In experiments on unstrained TeO2 (P41212), the volume is 14.70 Å³/atom (diffraction).
Task: estimate the GGA-PBEsol result for tellurium(IV) oxide (space group No. 5) (biaxially strained by -3% in the (100) plane) (remark: doubtful: it relaxed to a cell whose proportions differ from the given one's by over 8%).
Answer: mean atomic volume 14.6 Å³/atom

Task: estimate the r²SCAN result for Ga₃As₂Sb (space group No. 36).
Answer: calculated smallest direct gap 0.431 eV

Measurements on GaN (P63mc) find a refractive index of 2.33.
Task: estimate the HSE06+BSE result for rock-salt GaN (space group Fm-3m).
Answer: refractive index n at 589 nm with electron-hole interaction 2.847

Q: What does r²SCAN give for MgCd3S4 (space group P3m1)?
A: The unit-cell edge length a is 4.129 Å, the length of lattice vector c is 13.40 Å, the ρ_calc is 4.112 g cm⁻³, the average distance from each atom to its closest neighbor is 2.509 Å, the minimum first-shell distance around Mg is 2.453 Å and the d_max from Mg to its first coordination shell is 2.486 Å.

Q: What does GGA-PBEsol give for Ba₂N₂F (space group No. 15) (remark: without LO-TO splitting)?
A: The highest optical phonon frequency at Γ is 1333 cm⁻¹.

Task: estimate the GGA-PBEsol result for Sc₂SrBaSe₆ (space group No. 8).
Answer: bulk modulus B0 30 GPa

Q: What does r2SCAN+rVV10 give for Al₃PtTa₂ (space group No. 194)?
A: The DOS within ~0.4 eV of EF is 0.354 states/eV per atom.

Q: What does r²SCAN give for HgSnF6 (space group R-3)?
A: The lowest zone-center optical phonon frequency (negative if imaginary) is 87.77 cm⁻¹, the direction-averaged optical dielectric constant is 2.452 and the direction-averaged n(0) is 1.566.

Q: What does HSE06 give for SnAgBa (space group No. 194)?
A: The lowest zone-center optical phonon frequency (negative if imaginary) is 45.19 cm⁻¹.

Q: What does r²SCAN give for WOBr₂I₂ (space group No. 12) (remark: doubtful: it includes the strain energy of another functional's geometry)?
A: The heat of formation is -0.96 eV atom⁻¹.

Task: estimate the HSE06 result for AgTlSnCl5F (space group P1).
Answer: calculated Eg 3.68 eV

Task: estimate the HSE06 result for Zn₂ScY (space group No. 123).
Answer: mean atomic volume 20.9 Å³/atom

Q: What does PBEsol+DMFT give for Nb₂Ge₃ (space group No. 139)?
A: The largest paramagnetic-state d-shell local moment at long times is 0.096 Bohr magnetons, the maximum short-time (τ = 0) d-shell moment is 1.730 Bohr magnetons and the mass enhancement factor is 1.087.

Task: estimate the WC result for SrBaLi₂Sb₂ (space group No. 164).
Answer: average electron effective mass 0.37 m₀

Task: estimate the r²SCAN result for Tl₂AgAsS₂ (space group No. 119) (under 1 GPa).
Answer: calculated Eg 0.00 eV

Q: What does r2SCAN+rVV10 give for NiPb₂F₆ (space group No. 147)?
A: The average electron effective mass is 1.97 m₀.

Task: estimate the GGA-PBEsol result for SnCo₂Zr₂ (space group No. 65).
Answer: heat of formation -0.48 eV atom⁻¹

Task: estimate the rSCAN result for InSr₂ (space group No. 139).
Answer: DOS within ~0.2 eV of EF 0.743 states/eV per atom and ⟨vF⟩ 5.099 10⁵ m/s

Q: What does PET-OMat-S (machine-learned potential) give for Sc4IrAu (space group P4/mmm) (on the lattice of Ti4IrAu)?
A: The lowest zone-center optical phonon frequency (negative if imaginary) is 74.81 cm⁻¹.

Task: estimate the GGA-PBEsol result for Ga₂Ni₂Sc (space group No. 139).
Answer: heat of formation -0.51 eV atom⁻¹

Task: estimate the PET-OMat-S (machine-learned potential) result for SnPt₂Rh (space group No. 123) (uniaxially strained by +1.2% along [110]).
Answer: elastic strain energy 1.666 meV/atom and uniaxial stress σ (positive in tension) 2.679 GPa

Q: What does r2SCANh give for Al₃B₂As₅ (space group No. 160)?
A: The calculated Eg is 1.28 eV.

Q: What does HSE06 give for SnHfZr (space group No. 129)?
A: The calculated Eg is 0.00 eV.

Q: What does GGA-PBEsol give for AgK₂SbO₄ (space group No. 82) (biaxially strained by -1% in the (001) plane)?
A: The calculated smallest direct gap is 0.668 eV.